First-principles data

When rhombohedral HfNa8O6 (R-3) is calculated with PBEsol, the volume per atom is 12.8 Å³ per atom.
When the point defect V(Cd)⁰ in sphalerite-type cadmium(II) selenide (32-site supercell, μ_Se at the Se-rich limit) is calculated with PBEsol, the formation enthalpy is 2.17 eV.
We ran SevenNet-0 (machine-learned potential) on tetragonal MnKP (100) (P4/nmm) (thickness t = 5.7 Å) (remark: not the ground state) and found that its γ_surf is 0.60 J/m².
When a sheet of graphite (C) (P63/mmc) (3 layers) is calculated with HSE06, the theoretical E_gap is 0.00 eV. Measurements on C (P63/mmc) find a band gap of 0.0 eV (film, 1 layer, electrical transport in field-effect transistors).
We ran PET-OMAD-S (machine-learned potential) on the point defect P(Si) in rhombohedral Ge4Si (R-3m) (sublattice concentration 1/14) and found that its substitutional energy is 0.33 eV.
We ran PET-OMAD-S (machine-learned potential) on cubic Cd3Na2S4 (P-43m) and found that its formation energy per atom is -0.71 eV per atom.
When a neutral Cu interstitial in Al2Cu (P-3m1) (27-atom cell) is calculated with PBE, the electronic density of states near the Fermi level (within about 0.4 eV) is 0.272 states/eV per atom.
We ran PBEsol on hexagonal Ca3S2Se (P-6m2) and found that its formation energy per atom is -2.09 eV per atom.
We ran PET-MAD-S 1.6 (machine-learned potential) on hexagonal PdBi (10-10) (P63/mmc) (thickness t = 7.4 Å) and found that its γ_surf is 0.69 J/m².
We ran HSE06 on tetragonal Al2GaAs3 (100) (I-4m2) (thickness t = 8.0 Å) and found that its E_vac − E_VBM is 5.69 eV.
We ran r2SCAN on tetragonal In7As6Sb (I-4m2) and found that its unit-cell edge length a is 4.378 Å and its unit-cell parameter c is 42.99 Å.
When monoclinic CuAgF4 (001) (P21/c) (thickness t = 5.3 Å) is calculated with PET-MAD-S 1.6 (machine-learned potential), the γ_surf is 0.23 J/m².